crystal; space group; method; remark; result; expt.
Mn6AlGe; P4/mmm; r2SCAN+DMFT at 600 K with a fixed double counting; -; "DMFT luminous transmittance of a 10 nm thick metallic film 23 %; band gap in the paramagnetic state (DMFT optics) 0.0 eV; DMFT optical spectral weight below 0.5 eV relative to band theory 47 %; optical absorption coefficient α at λ = 5000 nm (DMFT) 22.6 per μm; DMFT reflectance at 5000 nm 80 %; solar absorptance αs of a planar surface (DMFT) 39.9 %"; -
Al3Fe11La6; I4cm; r2SCAN+DMFT at 600 K with a fixed double counting; -; "DMFT luminous transmittance of a 10 nm thick metallic film 22 %; band gap in the paramagnetic state (DMFT optics) 0.0 eV; DMFT optical spectral weight below 0.5 eV relative to band theory 103 %; optical absorption coefficient α at λ = 5000 nm (DMFT) 24.2 per μm; DMFT reflectance at 5000 nm 81 %; solar absorptance αs of a planar surface (DMFT) 35.6 %"; -
B2 MnNi; -; r2SCAN+DMFT at 600 K with a fixed double counting; -; "DMFT luminous transmittance of a 10 nm thick metallic film 21 %; band gap in the paramagnetic state (DMFT optics) 0.0 eV; DMFT optical spectral weight below 0.5 eV relative to band theory 41 %; optical absorption coefficient α at λ = 5000 nm (DMFT) 27.9 per μm; DMFT reflectance at 5000 nm 84 %; solar absorptance αs of a planar surface (DMFT) 33.1 %"; MnNi (L1_0, P4/mmm): band gap 0 eV (a metal, no gap)
B3Mn2; Cmcm; r2SCAN+DMFT at 600 K with a fixed double counting; -; "DMFT luminous transmittance of a 10 nm thick metallic film 28 %; band gap in the paramagnetic state (DMFT optics) 0.0 eV; DMFT optical spectral weight below 0.5 eV relative to band theory 65 %; optical absorption coefficient α at λ = 5000 nm (DMFT) 27.6 per μm; DMFT reflectance at 5000 nm 83 %; solar absorptance αs of a planar surface (DMFT) 44.1 %"; -
Co2Ga3Y; Cmcm; r2SCAN+DMFT at 600 K with a fixed double counting; -; "DMFT luminous transmittance of a 10 nm thick metallic film 27 %; band gap in the paramagnetic state (DMFT optics) 0.0 eV; DMFT optical spectral weight below 0.5 eV relative to band theory 91 %; optical absorption coefficient α at λ = 5000 nm (DMFT) 30.0 per μm; DMFT reflectance at 5000 nm 87 %; solar absorptance αs of a planar surface (DMFT) 46.8 %"; -
B6Fe20Nb3; Fm-3m; r2SCAN+DMFT at 600 K with a fixed double counting; -; "DMFT luminous transmittance of a 10 nm thick metallic film 18 %; band gap in the paramagnetic state (DMFT optics) 0.0 eV; DMFT optical spectral weight below 0.5 eV relative to band theory 96 %; optical absorption coefficient α at λ = 5000 nm (DMFT) 32.3 per μm; DMFT reflectance at 5000 nm 86 %; solar absorptance αs of a planar surface (DMFT) 36.6 %"; -
ErMn6Sn6; P6/mmm; r2SCAN+DMFT at 600 K with a fixed double counting; 4f levels left out; "DMFT luminous transmittance of a 10 nm thick metallic film 20 %; band gap in the paramagnetic state (DMFT optics) 0.0 eV; DMFT optical spectral weight below 0.5 eV relative to band theory 64 %; optical absorption coefficient α at λ = 5000 nm (DMFT) 19.9 per μm; DMFT reflectance at 5000 nm 78 %; solar absorptance αs of a planar surface (DMFT) 44 %"; band gap 0 eV (metallic, no gap)
Fe5SiB2; I4/mcm; r2SCAN+DMFT at 600 K with a fixed double counting; -; "DMFT luminous transmittance of a 10 nm thick metallic film 27 %; band gap in the paramagnetic state (DMFT optics) 0.0 eV; DMFT optical spectral weight below 0.5 eV relative to band theory 102 %; optical absorption coefficient α at λ = 5000 nm (DMFT) 27.4 per μm; DMFT reflectance at 5000 nm 83 %; solar absorptance αs of a planar surface (DMFT) 42.8 %"; band gap 0 eV (metallic, no gap)
Co6FeMn; Amm2; r2SCAN+DMFT at 600 K with a fixed double counting; -; "DMFT luminous transmittance of a 10 nm thick metallic film 20 %; band gap in the paramagnetic state (DMFT optics) 0.0 eV; DMFT optical spectral weight below 0.5 eV relative to band theory 61 %; optical absorption coefficient α at λ = 5000 nm (DMFT) 39.7 per μm; DMFT reflectance at 5000 nm 89 %; solar absorptance αs of a planar surface (DMFT) 29.1 %"; -
Ga2Lu3Mn3Si; P-62m; r2SCAN+DMFT at 600 K with a fixed double counting; -; "DMFT luminous transmittance of a 10 nm thick metallic film 32 %; band gap in the paramagnetic state (DMFT optics) 0.0 eV; DMFT optical spectral weight below 0.5 eV relative to band theory 59 %; optical absorption coefficient α at λ = 5000 nm (DMFT) 17.9 per μm; DMFT reflectance at 5000 nm 75 %; solar absorptance αs of a planar surface (DMFT) 46.6 %"; -
BaCoO6Te; P312; PBEsol+DMFT at 600 K with no U on the anions; as a metal, which may be false; "DMFT luminous transmittance of a 10 nm thick metallic film 73 %; DMFT optical spectral weight below 0.5 eV relative to band theory 19 %; DMFT solar absorptance of a flat metal surface 80 %; optical absorption coefficient α at λ = 633 nm (DMFT) 11.2 per μm; DMFT reflectance at 633 nm 19 %; paramagnetic-phase gap from DMFT optics 0.0 eV"; -
La2Mn3FeSi4; P-4m2; r2SCAN+DMFT at 600 K with a fixed double counting; -; "DMFT luminous transmittance of a 10 nm thick metallic film 30 %; band gap in the paramagnetic state (DMFT optics) 0.0 eV; DMFT optical spectral weight below 0.5 eV relative to band theory 62 %; optical absorption coefficient α at λ = 5000 nm (DMFT) 19.2 per μm; DMFT reflectance at 5000 nm 77 %; solar absorptance αs of a planar surface (DMFT) 48.6 %"; -
Co3In2O8; C2/m; PBEsol+DMFT at 600 K with no U on the anions; -; "DMFT luminous transmittance of a 10 nm thick metallic film 57 %; DMFT optical spectral weight below 0.5 eV relative to band theory 76 %; solar absorptance αs of a planar surface (DMFT) 72.7 %; optical absorption coefficient α at λ = 5000 nm (DMFT) 8.6 per μm; DMFT reflectance at 5000 nm 54 %; band gap in the paramagnetic state (DMFT optics) 0.0 eV"; -
Fe5Ni7; C2/m; r2SCAN+DMFT at 600 K with a fixed double counting; -; "DMFT luminous transmittance of a 10 nm thick metallic film 23 %; band gap in the paramagnetic state (DMFT optics) 0.0 eV; DMFT optical spectral weight below 0.5 eV relative to band theory 71 %; optical absorption coefficient α at λ = 5000 nm (DMFT) 35.3 per μm; DMFT reflectance at 5000 nm 87 %; solar absorptance αs of a planar surface (DMFT) 28.3 %"; -
C2Fe14Ga3Tb2; C2/m; r2SCAN+DMFT at 600 K with a fixed double counting; 4f levels left out; "DMFT luminous transmittance of a 10 nm thick metallic film 23 %; band gap in the paramagnetic state (DMFT optics) 0.0 eV; DMFT optical spectral weight below 0.5 eV relative to band theory 90 %; optical absorption coefficient α at λ = 5000 nm (DMFT) 25.5 per μm; DMFT reflectance at 5000 nm 82 %; solar absorptance αs of a planar surface (DMFT) 37 %"; -
Fe4Ni15Ti; P4/mmm; r2SCAN+DMFT at 600 K with a fixed double counting; -; "DMFT luminous transmittance of a 10 nm thick metallic film 21 %; band gap in the paramagnetic state (DMFT optics) 0.0 eV; DMFT optical spectral weight below 0.5 eV relative to band theory 57 %; optical absorption coefficient α at λ = 5000 nm (DMFT) 28.0 per μm; DMFT reflectance at 5000 nm 84 %; solar absorptance αs of a planar surface (DMFT) 31.3 %"; -